First-principles data

Compound & Space group & System & Functional & Remark & Result & experiment \\
\hline
MgRh3H & Pm-3m & - & r2SCAN & - & magnetic moment 0.00 μB/atom & - \\
Bi$_{2}$Th$_{5}$S$_{13}$ (bismuth thorium sulfide) & R-3m, No. 166 & - & HSE06 & - & calculated band gap 1.31 eV & - \\
SbCl$_{5}$ & P6$_{3}$/mmc, No. 194 & - & PBE+D3 & - & density 2.61 g/cm³ & - \\
CaMn$_{3}$Fe$_{3}$P$_{4}$ (calcium manganese iron phosphide) & P-6m2, No. 187 & - & PBE & - & volume 12.4 Å³/atom & - \\
ZnBe$_{4}$O$_{5}$ (zinc beryllium oxide) & P2$_{1}$, No. 4 & - & HSE06 & - & formation energy -2.56 eV/atom & - \\
BaCuMnO3 & C2/c & - & r2SCAN & - & magnetic moment 0.00 μB/atom & - \\
NaAgO$_{2}$ (sodium silver oxide) & C2/c, No. 15 & - & HSE06 & - & calculated least direct gap 2.23 eV & - \\
MnO (manganese oxide) & Iba2, No. 45 & - & r²SCAN+U & - & formation energy -1.91 eV/atom & MnO (manganosite, Fm-3m): formation enthalpy -92 kcal/mol (298 K) \\
PbS (lead sulfide) & I4$_{1}$/amd, No. 141 & - & r²SCAN+rVV10 & - & magnetic moment 0.00 μB/atom & - \\
La$_{2}$RhGe$_{2}$ (lanthanum rhodium germanide) & C2/m, No. 12 & - & PBE & - & formation energy -0.88 eV/atom & - \\
spinel ZnAl$_{2}$S$_{4}$ & - & - & DD-RSH-CAM with spin-orbit coupling & - & calculated excess of the least direct gap over the band gap by DD-RSH-CAM 0.00 eV & - \\
Sr$_{2}$NiSbO$_{6}$ & I4/m, No. 87 & - & r2SCAN & - & formation energy -2.16 eV/atom & - \\
CeRu6B4 & P-6, #174 & - & r2SCAN & - & magnetic moment 0.00 μB/atom & - \\
RbCo2In9 & P6/mmm & - & r2SCAN & - & magnetic moment 0.00 μB/atom & - \\
SmTe2 & P4/nmm & - & r²SCAN+rVV10 & 4f moments left out & magnetic moment 0.00 μB/atom & - \\
CaCuTeI & P3m1, No. 156 & - & r2SCAN & - & formation energy -1.13 eV/atom & - \\
ZrSiS & P4/nmm, No. 129 & - & r2SCAN & - & magnetic moment 0.00 μB/atom & - \\
wolframite-type GaTaO$_{4}$ & P2/c, No. 13 & - & r2SCAN & - & formation energy -2.69 eV/atom & - \\
RaCu2S2 & I4/mmm & - & HSEsol & - & calculated band gap 1.54 eV & - \\
La$_{2}$O$_{2}$Te & I4/mmm, No. 139 & - & r2SCAN & - & volume 22.4 Å³/atom & volume 22.13 Å³/atom (diffraction) \\
Ni$_{3}$Co$_{2}$Se$_{5}$ (nickel cobalt selenide) & C2, No. 5 & - & r2SCAN & - & formation energy -0.25 eV/atom & - \\
RbNaMn$_{2}$P$_{2}$ (rubidium sodium manganese phosphide) & P4/nmm, No. 129 & - & r²SCAN+rVV10 & - & density 3.65 g/cm³; energy above competing phases 7 meV/atom; cohesive energy 3.34 eV/atom & - \\
Y2RuPtGa2 & Pmn21 & - & PBE & - & formation energy -0.82 eV/atom & - \\
FeTa3O2 & Cmcm & no spin & PBE & - & formation energy -0.92 eV/atom & - \\